Computed values

crystal, space group, case, experiment, method, remark, result
BaSrZr2O6, Amm2, "(100) biaxial strain, ε = +0.8%", -, HSE06@PBE, -, computed energy gap 5.09 eV
TiReS4, -, ultrathin sheet, -, LDA, -, electronic density of states near the Fermi level (within about 0.2 eV) 0.313 states/eV per atom
Sc2ZrHfO7, Cmc21, -, -, TPSS, -, electron band mass 2.40 m_e
ilmenite-type ZnTiO3, -, under uniaxial strain of +0.8% in the [11-20] direction, -, rigid-ion Morse (force field), -, atomic volume 10.4 Å^3/atom
CoNiSi4, P4/mmm, "+3% (001) biaxial strain, out-of-plane dimension fixed", -, GGA-PBEsol, -, ⟨dNN⟩ 2.348 Å; minimum first-shell coordination distance d_min of Ni 2.368 Å; largest Ni–ligand distance in the first coordination shell 2.368 Å
Mo4Se3Te5, Pm, under uniaxial strain of +1% in the [010] direction, -, LDA, "doubtful: the average over energy may be far from the value at the Fermi level itself, and can even change the other way", electronic density of states near the Fermi level (within about 0.4 eV) 0.378 states/eV per atom
CoPt2PdSi4, Pm, "(100) biaxial strain, ε = -2%", -, GGA-PBE, -, a-axis length 5.554 Å; b 3.437 Å; lattice constant c 5.875 Å; crystallographic density Dx 9.888 g cm⁻³; ⟨dNN⟩ 2.356 Å; minimum first-shell coordination distance d_min of Pt 2.407 Å
B1 RbF, -, "(110) biaxial strain, ε = -2%", unstrained RbF (Fm-3m): highest zone-centre phonon = 156 cm⁻¹ (far-infrared reflection), PET-MAD-S 1.6 (machine-learned potential), without LO-TO splitting, top zone-centre optical mode 191 cm^-1
BaSrTi2O6, Amm2, "under uniaxial strain of -4.5% in the [001] direction, other dimensions fixed", -, rigid-ion Morse (force field), doubtful, ΔE vs. the undeformed cell 27.60 meV/atom; stress along the uniaxial loading direction (positive for tension) -16.65 GPa
V2CrB, Pnma, -, -, GGA-PBE, -, net magnetic moment μ 0.00 μB per atom
ScGa2Al2N5, R3m, -, -, GGA-PBE, -, electron band mass 0.24 m_e
CSi3, Imm2, -, -, RPBE, -, computed energy gap 0.00 eV
InBSeF4, F-43m, -, -, r²SCAN, doubtful: it includes the strain energy of another functional's geometry, formation energy from the elements -2.07 eV per atom
B1 MgS, -, -, -, GGA-PBEsol, -, Voigt–Reuss–Hill shear modulus 55.30 GPa; VRH Young's modulus 134.5 GPa; C11 154.9 GPa; C12 41.02 GPa; C44 54.23 GPa
HfVTi2O8, Cmmm, +1.6% uniaxial strain along [100], -, LDA+U, -, maximum atom-resolved spin moment 0.961 μ_B
PbMg5S3Se3, Cm, -, -, MS2, -, atomic volume 25.9 Å^3/atom